{"compound": "B2 ScCd", "space_group": "Pm-3m", "system": "at 1 GPa", "method": "CHGNet 0.3.0 (machine-learned potential)", "volume per atom [Å3/atom]": 22.0}
{"compound": "AgI", "space_group": "Fm-3m", "system": "-0.8% biaxial strain in the (001) plane", "method": "PET-OMAD-S+D3(BJ) (machine-learned potential)", "volume per atom [Å3/atom]": 25.3, "measured": "unstrained AgI (P6mm): volume = 34.45 Å³/atom (diffraction)"}
{"compound": "ScAu2", "space_group": "I4/mmm", "method": "DFT (PBEsol)", "volume per atom [Å3/atom]": 17.8}
{"compound": "Ag5InSnSb", "space_group": "Pmm2", "system": "+3% biaxial strain in the (001) plane", "method": "PET-OMAD-S (machine-learned potential)", "volume per atom [Å3/atom]": 19.9}
{"compound": "SrN2", "space_group": "I4/mmm", "method": "r2SCAN meta-GGA", "volume per atom [Å3/atom]": 15.2}
{"compound": "KLaZr2O6", "space_group": "Amm2", "method": "DFT (PBEsol)", "volume per atom [Å3/atom]": 13.9}
{"compound": "Ti2YScO6", "space_group": "P3m1", "system": "at 3 GPa", "method": "SevenNet-0 (machine-learned potential)", "volume per atom [Å3/atom]": 11.2}
{"compound": "La2ScAlO6", "space_group": "P-6m2", "method": "SevenNet-0 (machine-learned potential)", "volume per atom [Å3/atom]": 14.6}
{"compound": "ZrO2", "space_group": "P4_2/nmc", "system": "+0.5% uniaxial strain along [001]", "method": "PET-MAD-S 1.6 (machine-learned potential)", "volume per atom [Å3/atom]": 11.3, "measured": "unstrained ZrO2 (P42/nmc): volume = 11.13 Å³/atom (diffraction)"}
{"compound": "BaFeO3", "space_group": "Pm-3m", "system": "spins ferromagnetic", "method": "BLYP", "volume per atom [Å3/atom]": 13.0, "measured": "BaFeO3 (R3m): volume = 13.08 Å³/atom (293 K, diffraction)"}
{"compound": "Au3Zn", "space_group": "R-3m", "method": "DFT-LDA", "volume per atom [Å3/atom]": 15.9, "measured": "Au3Zn (Cmce): volume = 16.26 Å³/atom (diffraction)"}
{"compound": "AlB4N4P", "space_group": "R3m", "method": "MACE-MPA-0 (machine-learned potential)", "volume per atom [Å3/atom]": 7.9}
{"compound": "PbSe", "space_group": "Cmcm", "method": "vdW-DF-cx", "volume per atom [Å3/atom]": 28.6, "measured": "PbSe (Fm-3m): volume = 28.45 Å³/atom (120 K, diffraction)"}
{"compound": "ordered Hg0.5Zn0.5Se0.5Te0.5", "space_group": "P3m1", "method": "PET-OMAD-S+D3(BJ) (machine-learned potential)", "volume per atom [Å3/atom]": 27.3}
{"compound": "Sn3SSe5", "space_group": "P3m1", "system": "-2% biaxial strain in the (0001) plane", "method": "PBE+D3(BJ)", "volume per atom [Å3/atom]": 24.6}
{"compound": "Cd2PCl", "space_group": "R3m", "method": "PBE+D3(BJ)", "volume per atom [Å3/atom]": 27.6}
{"compound": "KTaO3", "space_group": "R3m", "method": "PET-OMat-S (machine-learned potential)", "volume per atom [Å3/atom]": 13.1, "measured": "KTaO3 (Pm-3m): volume = 12.69 Å³/atom (298 K, diffraction)"}
{"compound": "CuTaO3", "space_group": "R-3c", "method": "PW91", "volume per atom [Å3/atom]": 11.3}
{"compound": "diamond-cubic Ge", "method": "r2SCAN meta-GGA", "volume per atom [Å3/atom]": 22.9, "measured": "volume = 22.63 Å³/atom (298 K, diffraction)"}
{"compound": "Cu2H2OS", "space_group": "Pm", "system": "+0.8% biaxial strain in the (001) plane", "method": "MACE-MPA-0 (machine-learned potential)", "volume per atom [Å3/atom]": 12.0}
{"compound": "rock-salt HfC", "system": "+2% uniaxial strain along [001]", "method": "DFT (PBE)", "volume per atom [Å3/atom]": 12.7}
{"compound": "ordered WS1.75Te0.25", "space_group": "Cm", "system": "+0.8% uniaxial strain along [100]", "method": "GFN1-xTB (tight binding)", "volume per atom [Å3/atom]": 17.5}
{"compound": "ordered Cd0.25Zn0.75S0.5Se0.5", "space_group": "R3m", "system": "+2.4% biaxial strain in the (11-20) plane", "method": "MACE-MPA-0 (machine-learned potential)", "volume per atom [Å3/atom]": 24.2}
{"compound": "ZrNbCN", "space_group": "P3m1", "method": "DFT (PBEsol)", "volume per atom [Å3/atom]": 11.5}
{"compound": "TiCoTe4", "space_group": "P2/m", "method": "DFT (PBE)", "volume per atom [Å3/atom]": 27.0}
{"compound": "TeSe2", "space_group": "P4_32_12", "system": "+2% biaxial strain in the (110) plane", "method": "PET-OMAD-S (machine-learned potential)", "volume per atom [Å3/atom]": 29.9}
{"compound": "Fe5Co4Pd", "space_group": "P4/m", "system": "-1.6% uniaxial strain along [110]", "method": "PET-OMat-S (machine-learned potential)", "volume per atom [Å3/atom]": 12.0}
{"compound": "Ga2AlAs3", "space_group": "P3m1", "system": "+3% biaxial strain in the (0001) plane", "method": "GFN1-xTB (tight binding)", "volume per atom [Å3/atom]": 24.2}
{"compound": "TaRuCoTi", "space_group": "P4mm", "method": "DFT (PBE)", "volume per atom [Å3/atom]": 14.7}
{"compound": "K2TeBrF6", "space_group": "Fm-3m", "system": "at 4 GPa", "method": "DFT-LDA", "volume per atom [Å3/atom]": 19.0}
{"compound": "RuAl2", "space_group": "I4/mmm", "method": "DFT (PBEsol)", "volume per atom [Å3/atom]": 13.7}
{"compound": "CoAuNi2Si4", "space_group": "Pm", "system": "-3% biaxial strain in the (001) plane", "method": "PET-OMAD-S (machine-learned potential)", "volume per atom [Å3/atom]": 12.5}